Calculated properties

With GGA-PBEsol, we obtain for c-boron arsenide an atomic volume of 13.7 Å^3/atom. When it is measured, the volume is 13.63 Å³/atom (diffraction).

Calculations on Bi$_3$Te$_2$Se (P3m1) (-0.8% isotropic strain within the (0001) plane) with PBE+D3(BJ) yield a (0001) out-of-plane strain of 0.897 %.

Calculations on intermetallic TiW (Pm$\bar{3}$m) with r²SCAN yield an atomic volume of 15.9 Å^3/atom.

With r²SCAN+rVV10, we obtain for MoReSe$_3$Te (P3m1) (external pressure of 6 GPa) a DOS near E$_F$ (about ±0.2 eV) of 0.378 states/eV per atom, a spin polarisation in the vicinity of the Fermi level of 60.16 % and a maximum local spin moment of 0.854 Bohr magnetons.